AgAl4NiPtRh (Pmmm) by vdW-DF-C09 (remark: doubtful: it includes the strain energy of another functional's geometry) => formation energy per atom -0.67 eV/atom
CoFe2Ni4 (Imm2) by HISS => magnetization M 1.58 μ_B/atom
CoFeSi (P63/mmc) by rev-vdW-DF2 => magnetization M 0.73 μ_B/atom
CoCuNbRh (F-43m) by MACE-MPA-0 (machine-learned potential) => atomic volume 13.8 Å³ per atom
CoFe3Ni8 (Cmmm), +1.5% isotropic strain within the (001) plane by DFT (PBEsol) => calculated electronic band gap 0.00 eV
As2FeSc4Zr2 (Amm2) by PBEsol+DMFT => long-time d-shell moment in the paramagnet (maximum over sites) 0.379 μ_B, max. d-shell μ_inst 1.815 μ_B, quasiparticle mass enhancement 1.081
α-molybdenum diboride (P6/mmm), -0.5% uniaxial deformation along [1-100] by PET-OMAD-S (machine-learned potential) => atomic volume 8.6 Å³ per atom; vs observed: unstrained MoB2 (P6/mmm): volume = 8.27 Å³/atom (diffraction)
SSc2Y (R-3m) by DFT-LDA => formation energy per atom -1.02 eV/atom